Computed values

La₂LuO₆Y [P-3m1, No. 164] was studied in MACE-MPA-0 (machine-learned potential), where its C44 equals 41.93 GPa, its Poisson's ratio from the Hill-averaged bulk and shear moduli equals 0.369, its aggregate compressional wave velocity VP equals 4.979 km/s, its polycrystalline shear wave velocity equals 2.266 km/s and its θD^el equals 295.2 K.

Within r2SCAN meta-GGA, CZr₃ [P6₃22, No. 182] is found to have a C44 of 52.67 GPa, a Poisson's ratio from the Hill-averaged bulk and shear moduli of 0.298, an aggregate compressional wave velocity VP of 5.786 km/s, a polycrystalline shear wave velocity of 3.104 km/s and a θD^el of 385.8 K.

AmBi [R-3m, No. 166] was studied in DFT (PBEsol), where its C44 equals 42.58 GPa, its highest Γ-point phonon frequency of the simulation cell equals 107.5 cm^-1, its maximum spin magnetic moment on a single atom equals 6.326 μB, its Poisson's ratio from the Hill-averaged bulk and shear moduli equals 0.314, its aggregate compressional wave velocity VP equals 2.502 km/s and its polycrystalline shear wave velocity equals 1.303 km/s.

Within DFT (PBEsol), RbKZnTe [F-43m] is found to have a C44 of 12.72 GPa, a Poisson's ratio from the Hill-averaged bulk and shear moduli of 0.264, an aggregate compressional wave velocity VP of 2.749 km/s, a polycrystalline shear wave velocity of 1.557 km/s and a θD^el of 157.3 K.

FeCoAl4O8 [F-43m] was studied in DFT (PBEsol) (remark: not the ground state), where its C44 equals 121.2 GPa, its maximum spin magnetic moment on a single atom equals 3.320 μB, its Poisson's ratio from the Hill-averaged bulk and shear moduli equals 0.317, its aggregate compressional wave velocity VP equals 8.524 km/s, its polycrystalline shear wave velocity equals 4.415 km/s and its θD^el equals 694.2 K.

Within SevenNet-l3i5 (machine-learned potential), SnPb4CGe4 [I-4m2] is found to have a C44 of 10.15 GPa, a Poisson's ratio from the Hill-averaged bulk and shear moduli of 0.401, an aggregate compressional wave velocity VP of 3.036 km/s, a polycrystalline shear wave velocity of 1.233 km/s and a θD^el of 134.3 K.

O₁₀Sn₃Sr₄ [I4/mmm, No. 139] was studied in rigid-ion Morse (force field), where its C44 equals 60.50 GPa, its Poisson's ratio from the Hill-averaged bulk and shear moduli equals 0.267, its aggregate compressional wave velocity VP equals 6.197 km/s, its polycrystalline shear wave velocity equals 3.496 km/s and its θD^el equals 479.1 K.

Within PET-OMat-S (machine-learned potential), AgAl₂Ba [R-3m, No. 166] is found to have a C44 of 17.24 GPa, a Poisson's ratio from the Hill-averaged bulk and shear moduli of 0.270, an aggregate compressional wave velocity VP of 3.873 km/s, a polycrystalline shear wave velocity of 2.174 km/s and a θD^el of 239.2 K.

Within PET-MAD-S 1.6 (machine-learned potential), B2PN [I-42d] is found to have a C44 of 251.9 GPa, a Poisson's ratio from the Hill-averaged bulk and shear moduli of 0.145, an empirically predicted hardness HV of 33.42 GPa, an aggregate compressional wave velocity VP of 12.89 km/s, a polycrystalline shear wave velocity of 8.307 km/s and a θD^el of 1324 K.

Ag₂S₂Sr [I4/mmm, No. 139] was studied in PET-OMAD-S (machine-learned potential), where its C44 equals 10.97 GPa, its Poisson's ratio from the Hill-averaged bulk and shear moduli equals 0.358, its aggregate compressional wave velocity VP equals 4.057 km/s, its polycrystalline shear wave velocity equals 1.910 km/s and its θD^el equals 233.9 K.

Hf₆Ta [I4/mmm, No. 139] was studied in PET-MAD-S 1.6 (machine-learned potential), where its C44 equals 66.88 GPa, its Poisson's ratio from the Hill-averaged bulk and shear moduli equals 0.323, its aggregate compressional wave velocity VP equals 3.087 km/s, its polycrystalline shear wave velocity equals 1.580 km/s and its θD^el equals 188.8 K.

Within PET-OMat-S (machine-learned potential), AlGeP [P3m1] is found to have a C44 of 41.34 GPa, a Poisson's ratio from the Hill-averaged bulk and shear moduli of 0.236, an empirically predicted hardness HV of 6.984 GPa, an aggregate compressional wave velocity VP of 6.364 km/s, a polycrystalline shear wave velocity of 3.740 km/s and a θD^el of 441.4 K.

Within SevenNet-l3i5 (machine-learned potential), Al₂Co₂FeRuTi₂ [P-4m2, No. 115] is found to have a C44 of 73.28 GPa, a Poisson's ratio from the Hill-averaged bulk and shear moduli of 0.359, an aggregate compressional wave velocity VP of 6.588 km/s, a polycrystalline shear wave velocity of 3.087 km/s and a θD^el of 441.5 K.

Within PET-OMat-S (machine-learned potential), Cu₂Si₂U [P4/nmm, No. 129] is found to have a C44 of 62.02 GPa, a Poisson's ratio from the Hill-averaged bulk and shear moduli of 0.306, an aggregate compressional wave velocity VP of 4.648 km/s, a polycrystalline shear wave velocity of 2.458 km/s and a θD^el of 326.2 K.

Mg₂Pt₄Si₃Ta [P-4m2, No. 115] was studied in r2SCAN meta-GGA, where its C44 equals 22.56 GPa, its Poisson's ratio from the Hill-averaged bulk and shear moduli equals 0.400, its aggregate compressional wave velocity VP equals 4.435 km/s, its polycrystalline shear wave velocity equals 1.809 km/s and its θD^el equals 237.7 K.

Within PET-OMat-S (machine-learned potential), C₄Mo₂NbSi [P3m1, No. 156] (P3m1 site ordering, fraction of unlike pairs = 30%) is found to have a C44 of 27.68 GPa, a highest Γ-point phonon frequency of the simulation cell of 699.1 cm^-1, a configurational energy relative to the ordered P3m1 structure containing 20% unlike pairs of -12.18 meV atom⁻¹, a Poisson's ratio from the Hill-averaged bulk and shear moduli of 0.390, an aggregate compressional wave velocity VP of 6.623 km/s and a polycrystalline shear wave velocity of 2.813 km/s.

Fe₂O₆Sr [P6₃/mcm, No. 193] (lattice parameters set to SrRu₂O₆ values) was studied in DFT (PBEsol), where its C44 equals 28.63 GPa, its maximum spin magnetic moment on a single atom equals 2.345 μB, its Poisson's ratio from the Hill-averaged bulk and shear moduli equals 0.253, its aggregate compressional wave velocity VP equals 5.356 km/s, its polycrystalline shear wave velocity equals 3.078 km/s and its θD^el equals 427.0 K.

GeTe [P63/mmc] was studied in PET-MAD-S 1.6 (machine-learned potential), where its C44 equals 59.73 GPa, its Poisson's ratio from the Hill-averaged bulk and shear moduli equals 0.189, its aggregate compressional wave velocity VP equals 3.980 km/s, its polycrystalline shear wave velocity equals 2.465 km/s and its θD^el equals 269.8 K. Experiment gives GeTe (R3m) a longitudinal speed of sound of 3437 m/s and a transverse speed of sound of 1.74 km/s (polycrystal, 300 K, resonant ultrasound). Experiment gives GeTe (rhombohedral, R3m) a Poisson's ratio of 0.25 (ceramic, 300 K, derived from ultrasonic sound velocities). Experiment gives GeTe (trigonal, distorted NaCl, R3m) a Debye temperature of 205 K (calorimetric, 3-D Debye fit to heat capacity, 50 K to room temperature).

Cd₃Fe₄Ge [P4/mmm, No. 123] (lattice parameters set to Fe₄Al₃Ge values) was studied in PET-OMat-S (machine-learned potential), where its C44 equals 190.2 GPa and its Poisson's ratio from the Hill-averaged bulk and shear moduli equals 0.376.

AgCaTe₂ [P4/mmm, No. 123] was studied in SevenNet-l3i5 (machine-learned potential), where its C44 equals 2.35 GPa and its Poisson's ratio from the Hill-averaged bulk and shear moduli equals 0.383.

B₅Bi₂PSb₂ [I-4m2, No. 119] was studied in PET-OMAD-S (machine-learned potential), where its C44 equals 75.88 GPa, its Poisson's ratio from the Hill-averaged bulk and shear moduli equals 0.226, its aggregate compressional wave velocity VP equals 5.085 km/s, its polycrystalline shear wave velocity equals 3.026 km/s and its θD^el equals 386.0 K.

Within SevenNet-l3i5 (machine-learned potential), AsIn₆P₂Sb₃ [P3m1, No. 156] is found to have a C44 of 15.27 GPa, a Poisson's ratio from the Hill-averaged bulk and shear moduli of 0.323, an empirically predicted hardness HV of 2.597 GPa, an aggregate compressional wave velocity VP of 3.572 km/s, a polycrystalline shear wave velocity of 1.827 km/s and a θD^el of 192.0 K.

Co5Pd2Ni [R3m] was studied in EAM (force field), where its C44 equals 52.10 GPa, its Poisson's ratio from the Hill-averaged bulk and shear moduli equals 0.346, its aggregate compressional wave velocity VP equals 5.090 km/s, its polycrystalline shear wave velocity equals 2.468 km/s and its θD^el equals 358.1 K.

AsIn₆N₅ [P31m, No. 157] was studied in PET-OMAD-S (machine-learned potential), where its C44 equals 37.40 GPa, its Poisson's ratio from the Hill-averaged bulk and shear moduli equals 0.324, its empirically predicted hardness HV equals 6.755 GPa, its aggregate compressional wave velocity VP equals 5.056 km/s, its polycrystalline shear wave velocity equals 2.580 km/s and its θD^el equals 333.6 K.

LiSiYb [P-6m2, No. 187] was studied in MACE-MPA-0 (machine-learned potential), where its C44 equals 21.03 GPa, its Poisson's ratio from the Hill-averaged bulk and shear moduli equals 0.202, its aggregate compressional wave velocity VP equals 3.432 km/s, its polycrystalline shear wave velocity equals 2.097 km/s and its θD^el equals 251.9 K.

FeGa₂MnPt₄ [P4/mmm, No. 123] was studied in MACE-MPA-0 (machine-learned potential), where its C44 equals 70.50 GPa, its Poisson's ratio from the Hill-averaged bulk and shear moduli equals 0.360, its aggregate compressional wave velocity VP equals 4.234 km/s, its polycrystalline shear wave velocity equals 1.982 km/s and its θD^el equals 270.7 K.

Within SevenNet-0 (machine-learned potential), Hg₃Mn₃Se₂Te₄ [P3m1, No. 156] is found to have a C44 of 6.31 GPa, a Poisson's ratio from the Hill-averaged bulk and shear moduli of 0.411, an aggregate compressional wave velocity VP of 2.792 km/s, a polycrystalline shear wave velocity of 1.084 km/s and a θD^el of 114.5 K.

CCa₂Ni₆Si [R-3m, No. 166] was studied in MACE-MPA-0 (machine-learned potential), where its C44 equals 56.91 GPa, its Poisson's ratio from the Hill-averaged bulk and shear moduli equals 0.321, its aggregate compressional wave velocity VP equals 5.592 km/s, its polycrystalline shear wave velocity equals 2.871 km/s and its θD^el equals 398.0 K.

AsGa₆NP₄ [P3m1, No. 156] was studied in SevenNet-l3i5 (machine-learned potential), where its C44 equals 31.81 GPa, its Poisson's ratio from the Hill-averaged bulk and shear moduli equals 0.304, its empirically predicted hardness HV equals 5.124 GPa, its aggregate compressional wave velocity VP equals 5.207 km/s, its polycrystalline shear wave velocity equals 2.762 km/s and its θD^el equals 340.6 K.

Within PET-MAD-S 1.6 (machine-learned potential), Ba₄ISbTe₂ [I4/mmm, No. 139] is found to have a C44 of 10.82 GPa, a Poisson's ratio from the Hill-averaged bulk and shear moduli of 0.247, an aggregate compressional wave velocity VP of 3.135 km/s, a polycrystalline shear wave velocity of 1.818 km/s and a θD^el of 169.6 K.

Within EAM (force field), Ag₆Co [R-3, No. 148] is found to have a C44 of 32.10 GPa, a Poisson's ratio from the Hill-averaged bulk and shear moduli of 0.353, an aggregate compressional wave velocity VP of 4.000 km/s, a polycrystalline shear wave velocity of 1.904 km/s and a θD^el of 251.7 K.

Within PET-OMat-S (machine-learned potential), MgO₆PbTiZn [R3, No. 146] is found to have a C44 of 50.61 GPa, a Poisson's ratio from the Hill-averaged bulk and shear moduli of 0.319, an aggregate compressional wave velocity VP of 5.846 km/s, a polycrystalline shear wave velocity of 3.014 km/s and a θD^el of 443.1 K.